Simulation summary

[r2SCAN meta-GGA] La5Au2Bi (space group I4/mcm) (remark: metallic, and in good metals electrons carry most of the heat): Pugh's ratio B/G = 3.09, longitudinal sound velocity = 2.89 km/s, transverse wave speed cT = 1.37 km/s, average sound velocity = 1.54 km/s, Debye temperature = 145 K, minimal lattice thermal conductivity (k_min) = 0.31 W/mK
[r2SCAN+U] Mn3O2(BO3) (space group P2/m): cell volume per atom = 10.3 Å3/atom [observed: Mn3O2(BO3) (Pbam): volume 9.74 Å³/atom (diffraction)]
[r2SCAN+rVV10] GeCl4 (germanium(IV) chloride) (space group P21/c): cell volume per atom = 28.1 Å3/atom [observed: volume 29.76 Å³/atom (193 K, diffraction)]
[r2SCAN with spin–orbit coupling] Rb2TlCaBr5 (space group P4/mmm): valence-band spin splitting Δv = 0.00 meV, valence-band spin-splitting strength αv = 0.00 eV Å, spin splitting of the conduction band = 0.00 meV, spin-splitting coefficient α for conduction electrons = 0.00 eV Å